Simulation summary

Task: estimate the hybrid DFT (HSE06) result for NpI3 (P63/m).
Answer: volume per atom 38.7 Å³/atom

Task: estimate the PET-MAD-S 1.6 (machine-learned potential) result for monoclinic Cd₃Pb₂SeTe₄ (Cm).
Answer: volume per atom 37.3 Å³/atom

Q: What does DFT (r2SCAN) give for monoclinic Al₂LuMg₃N₃O₃ (C2/m)?
A: The volume per atom is 9.8 Å³/atom.

Q: What does SG4 give for monoclinic ordered In₀.₂₅Al₀.₅Ga₀.₂₅Sb₀.₇₅As₀.₂₅ (Pm) (-1% biaxial strain in the (001) plane)?
A: The volume per atom is 28.2 Å³/atom.

Task: estimate the DFT (r2SCAN) result for HfS2 (Pca21).
Answer: volume per atom 19.6 Å³/atom

Task: estimate the SevenNet-0 (machine-learned potential) result for orthorhombic Ga₂ZnLu₉ (Cmmm) (remark: doubtful: it relaxed to a cell whose proportions differ from the given one's by over 8%).
Answer: volume per atom 25.7 Å³/atom

Q: What does DFT (PBEsol) give for cubic Ru (Pm-3n)?
A: The volume per atom is 13.7 Å³/atom.
Experiment gives Ru (P63/mmc) a volume of 13.55 Å³/atom (diffraction).

Q: What does hybrid DFT (HSE06) give for Rb2I3BrF2 (Amm2) (Amm2 order with 0% unlike pairs)?
A: The volume per atom is 35.4 Å³/atom.

Task: estimate the DFT (PBEsol) result for Fe5Co2Pt (R3m) (+1.5% biaxial strain in the (0001) plane).
Answer: volume per atom 11.9 Å³/atom

Q: What does MS-B86bl give for rock-salt LaP?
A: The volume per atom is 27.9 Å³/atom.
Experimentally, it has a volume of 27.18 Å³/atom (diffraction).

Q: What does CHGNet 0.3.0+D3(BJ) (machine-learned potential) give for monoclinic CH₇N₇O₄ (Pc) (at 1.5 GPa) (remark: doubtful: it relaxed to a cell whose proportions differ from the given one's by over 8%)?
A: The volume per atom is 8.2 Å³/atom.
As measured, CH7N7O4 (Pc) at ambient pressure has a volume of 9.59 Å³/atom (293 K, diffraction).

Q: What does DFT (PBEsol) give for monoclinic Rh₃RuZr₂Hf₂ (Pm) (Amm2 order with 20% unlike pairs)?
A: The volume per atom is 17.4 Å³/atom.

Q: What does hybrid DFT (HSE06) give for Zr6MnSn2 (P-62m) (at 4 GPa)?
A: The volume per atom is 20.7 Å³/atom.

Task: estimate the rev-vdW-DF2 result for trigonal ordered W₀.₅Mo₀.₅AsBr (P3m1) (+2% biaxial strain in the (0001) plane).
Answer: volume per atom 21.0 Å³/atom

Task: estimate the PET-OMAD-S (machine-learned potential) result for tetragonal ordered Cd₀.₂Hg₀.₈Se (I-4).
Answer: volume per atom 28.7 Å³/atom

Task: estimate the DFT (PBEsol) result for tetragonal Ti₅N₄ (I4/m).
Answer: volume per atom 10.3 Å³/atom

Q: What does rVV10 give for triclinic C₁₈H₁₄O₂Se₂ (P-1) (-1.5% biaxial strain in the (010) plane)?
A: The volume per atom is 10.4 Å³/atom.

Task: estimate the hybrid DFT (HSE06) result for tetragonal Pb₂PtLaSi (I4mm).
Answer: volume per atom 24.5 Å³/atom

Q: What does mBEEF give for monoclinic ZnMg₂GeO₄ (C2/m)?
A: The volume per atom is 10.4 Å³/atom.

Q: What does DFT (PBEsol) give for GaAl6N4As3 (R3m)?
A: The volume per atom is 15.0 Å³/atom.

Task: estimate the MACE-MPA-0 (machine-learned potential) result for rhombohedral MgLi₂C₂O₆ (R-3).
Answer: volume per atom 9.6 Å³/atom

Task: estimate the DFT (PBEsol) result for rhombohedral InCu₂RhSc₄ (R-3m).
Answer: volume per atom 17.7 Å³/atom

Q: What does PET-OMAD-S (machine-learned potential) give for karrooite (Ti₂MgO₅) (Cmcm)?
A: The volume per atom is 11.3 Å³/atom.
In the lab, it shows a volume of 11.37 Å³/atom (diffraction).

Q: What does AM05 give for Li2BaSnSTeSe2 (Cm)?
A: The volume per atom is 28.0 Å³/atom.

Q: What does MACE-MPA-0 (machine-learned potential) give for monoclinic Mg₂Ti₅ (C2/m)?
A: The volume per atom is 18.3 Å³/atom.

Q: What does BLYP give for tetragonal RuTa (at 12 GPa)?
A: The volume per atom is 15.9 Å³/atom.
In the lab, RuTa (P4/mmm) at ambient pressure shows a volume of 15.37 Å³/atom (diffraction).

Q: What does DFT (PBEsol) give for tetragonal Mn₂CaP₂ (I4/mmm)?
A: The volume per atom is 14.4 Å³/atom.

Task: estimate the PET-OMat-S+D3(BJ) (machine-learned potential) result for monoclinic As₄S₂TeSeCl₄ (Cm) (remark: doubtful: it relaxed to a cell whose proportions differ from the given one's by over 8%).
Answer: volume per atom 24.0 Å³/atom

Q: What does PBEsol+D3 give for LiInGeS4 (I-4)?
A: The volume per atom is 22.4 Å³/atom.

Q: What does PET-OMat-S (machine-learned potential) give for tetragonal TlSr₃ (P4/mmm)?
A: The volume per atom is 44.8 Å³/atom.

Task: estimate the DFT (PBEsol) result for Fe3Pt2Co5 (P4/mmm).
Answer: volume per atom 11.7 Å³/atom

Q: What does DFT (PBEsol) give for AuNiSn (P-62m) (+1.6% biaxial strain in the (11-20) plane)?
A: The volume per atom is 16.6 Å³/atom.